{"compound": "monoclinic ordered ZnGa0.5Al0.5", "space_group": "C2/m", "method": "r²SCAN", "volume [Å^3/atom]": 15.5}
{"compound": "orthorhombic Rb4CuAgP2", "space_group": "Amm2", "system": "(2+2) SL", "method": "GGA-PBEsol", "volume [Å^3/atom]": 29.1}
{"compound": "tetragonal SiSe2 (silicon diselenide)", "space_group": "I-42d", "method": "CAM-B3LYP", "volume [Å^3/atom]": 27.4, "experiment": "SiSe2 (Ibam): volume = 28.25 Å³/atom (diffraction)"}
{"compound": "monoclinic HfTiO", "space_group": "P2/m", "system": "(1+1) SL", "method": "BEEF-vdW", "volume [Å^3/atom]": 14.0}